We ran DFT-PBEsol on ordered Sc₀.₅In₀.₂₅Al₀.₂₅N [R-3m, rhombohedral] (R-3m-ordered, unlike-pair fraction 40%) and found that its volume is 11 A^3/atom.
When NaNdZr2O6 [Fm-3m] is calculated with PET-OMat-S (machine-learned potential), the volume is 14 A^3/atom.
As measured, TlO4Cl (F-43m) has a volume of 18.36 Å³/atom (diffraction). We ran SevenNet-l3i5 (machine-learned potential) on TlO4Cl [F-43m] and found that its volume is 20 A^3/atom.
Measurements on unstrained TbH2 (Fm-3m) find a volume of 12.03 Å³/atom (diffraction). When TbH₂ [Fm-3m, cubic] ((111)-plane biaxial strain: -0.75%) is calculated with DFT-PBEsol (remark: not the ground state), the volume is 11 A^3/atom.